TPSS predicts that indium monoantimonide-I ((110) in-plane biaxial strain of -0.8%) has a cell volume per atom of 35.5 A^3/atom. Experimentally, unstrained InSb (F-43m) has a volume of 33.98 Å³/atom (diffraction). rev-vdW-DF2 gives Sn3Pt2Se10 (P-3m1) ((0001) in-plane biaxial strain of +1%) a cell volume per atom of 23.9 A^3/atom. DFT-LDA gives Pb2HgO2Cl2 (C2/m) a cell volume per atom of 20.6 A^3/atom. mBEEF gives Mg5PrLu2 (I4/mmm) a cell volume per atom of 25.6 A^3/atom. MACE-MPA-0+D3(BJ) (machine-learned potential) predicts that Cd2Hg3ZnS6 (Cm) has a cell volume per atom of 24.6 A^3/atom. PET-OMAD-S (machine-learned potential) predicts that ordered NaMgAs0.5P0.5 (P-4m2) has a cell volume per atom of 21.9 A^3/atom. DFT (r2SCAN) predicts that Os2PO5 (I41/amd) (-1% uniaxial strain along [001]) has a cell volume per atom of 11.7 A^3/atom. DFT (r2SCAN) gives ordered Cs0.5K0.5HI2 (I422) a cell volume per atom of 39.5 A^3/atom. hybrid DFT (HSE06) gives D022 titanium trialuminide a cell volume per atom of 15.7 A^3/atom. SevenNet-0 (machine-learned potential) gives MgGeAl2In2O8 (Cm) (remark: doubtful: it relaxed to a cell whose proportions differ from the given one's by over 8%) a cell volume per atom of 12.2 A^3/atom. r2SCAN+rVV10 predicts that Ga2AlN2P (P63mc) (uniaxial strain ε = -1.5% along [1-100]) has a cell volume per atom of 13.8 A^3/atom. Stillinger-Weber (force field) gives ordered Cd0.5Hg0.5Se (P3m1) a cell volume per atom of 27.9 A^3/atom. rev-vdW-DF2 gives Pt3ZrTeSe7 (P3m1) (under 1 GPa pressure) a cell volume per atom of 22.0 A^3/atom. vdW-DF2 predicts that ScZrBi (I4/mmm) (-4.5% biaxial strain in the (110) plane) has a cell volume per atom of 24.9 A^3/atom. DFT-LDA predicts that tungsten(IV) selenide (P-6m2) has a cell volume per atom of 21.7 A^3/atom. As measured, WSe2 (P63/mmc) has a volume of 20.15 Å³/atom (diffraction). MS-PBEl gives TaAg2Al5 (I4/mmm) a cell volume per atom of 16.3 A^3/atom. DFT (PBEsol) gives Ga4Al2N5P (Cm) a cell volume per atom of 12.4 A^3/atom. r2SCAN+D3(BJ) predicts that VTe2 (R3m) has a cell volume per atom of 25.6 A^3/atom. Experiment gives VTe2 (C2/m) a volume of 24.47 Å³/atom (diffraction). DFT (PBEsol) gives Nb3Mo2Cu2 (R3m) (under 3 GPa pressure) a cell volume per atom of 15.3 A^3/atom. DFT (r2SCAN) predicts that Nb2Ti3V4 (P-3m1) ((0001) in-plane biaxial strain of +2%) has a cell volume per atom of 15.9 A^3/atom. DFT (r2SCAN) predicts that Re3Ir (Pm-3m) has a cell volume per atom of 14.5 A^3/atom. DFT (r2SCAN) gives Mo4IrRhCu2 (P4/mmm) a cell volume per atom of 14.1 A^3/atom. TM gives 6H-SiC (P63mc) a cell volume per atom of 10.2 A^3/atom. In experiments on it, the volume is 10.36 Å³/atom (6-layer polytype, diffraction). PET-OMat-S (machine-learned potential) gives MoSi2-type Ti2Pd (uniaxial strain ε = +1.5% along [001]) a cell volume per atom of 16.2 A^3/atom. Measurements on unstrained Ti2Pd (I4/mmm) find a volume of 16.00 Å³/atom (diffraction).